Simulation summary

## ordered Mg1.5Hg0.5Au (No. 123)
DFT (r2SCAN) results
volume per atom: 18 Å³ per atom

## Zr3RhN (No. 63)
DFT (r2SCAN) results
volume per atom: 17 Å³ per atom

## Ni3Sn (No. 194)
DFT-PBEsol results
volume per atom: 12 Å³ per atom
measured: volume 12.89 Å³/atom (diffraction)

## Y2Ru3Ga9 (No. 63)
DFT (r2SCAN) results
volume per atom: 17 Å³ per atom

## Ca2AgCoN2 (No. 47)
DFT (r2SCAN) results
volume per atom: 16 Å³ per atom

## La2Dy3Pt4 (No. 14)
DFT (r2SCAN) results
volume per atom: 24 Å³ per atom

## OsGe (P213)
DFT (r2SCAN) results
volume per atom: 15 Å³ per atom

## NaMgScWO6 (No. 4)
DFT (r2SCAN) results
volume per atom: 11 Å³ per atom

## Mo12Co17 (No. 160)
DFT (r2SCAN) results
volume per atom: 14 Å³ per atom

## Ca2BiMnO6 (No. 14)
DFT (r2SCAN) results
volume per atom: 12 Å³ per atom

## half-Heusler yttrium platinum antimonide
r²SCANh results
volume per atom: 24 Å³ per atom
measured: volume 23.05 Å³/atom (diffraction)

## calcite-type cadmium carbonate
optB86b-vdW results
volume per atom: 12 Å³ per atom
measured: volume 11.39 Å³/atom (diffraction)

## BeZnSn2As4 (I-42m)
r²SCAN+rVV10 results
volume per atom: 23 Å³ per atom

## ErPtGe (No. 62)
DFT (r2SCAN) results
volume per atom: 19 Å³ per atom

## CaYO2(O2) (No. 8)
DFT (r2SCAN) results
volume per atom: 14 Å³ per atom

## Ga2AlN3 (Cmc21)
hybrid DFT (HSE06) results
volume per atom: 11 Å³ per atom

## YNi4In6 (No. 121)
DFT (r2SCAN) results
volume per atom: 19 Å³ per atom

## NdBiO3 (No. 161)
DFT (r2SCAN) results
volume per atom: 17 Å³ per atom

## GaSiO3 (No. 4)
DFT-PBEsol results
volume per atom: 15 Å³ per atom

## AgFe2V3O12 (P-1)
r²SCAN+U results
volume per atom: 13 Å³ per atom

## dysprosium chloride (DyCl3) (No. 63)
r²SCAN+rVV10 results
volume per atom: 23 Å³ per atom
measured: volume 23.97 Å³/atom (diffraction)

## Y2Mn5Co12 (No. 160)
DFT (r2SCAN) results
volume per atom: 14 Å³ per atom

## KPb4Se5 (No. 87)
DFT (r2SCAN) results
volume per atom: 29 Å³ per atom

## GaNb4S8 (F-43m)
DFT (r2SCAN) results
volume per atom: 19 Å³ per atom
measured: volume 19.14 Å³/atom (293 K, diffraction)

## C5N4 (No. 217)
hybrid DFT (HSE06) results
volume per atom: 18 Å³ per atom

## Zr2Tc (No. 63)
DFT (r2SCAN) results
volume per atom: 20 Å³ per atom

## MgAuIn (F-43m)
DFT (r2SCAN) results
volume per atom: 22 Å³ per atom

## AgCd2GaO4 (No. 121)
hybrid DFT (HSE06) results
volume per atom: 15 Å³ per atom

## TbFeSi (P4/nmm)
DFT (r2SCAN) results
volume per atom: 18 Å³ per atom

## ordered Ga0.2Al0.8Sb (No. 44)
HSEsol results
volume per atom: 29 Å³ per atom

## Rb2NiO2 (No. 139)
r²SCAN+U results
volume per atom: 23 Å³ per atom
measured: volume 22.82 Å³/atom (diffraction)

## Tm6CoBi2 (P-62m)
DFT (r2SCAN) results
volume per atom: 26 Å³ per atom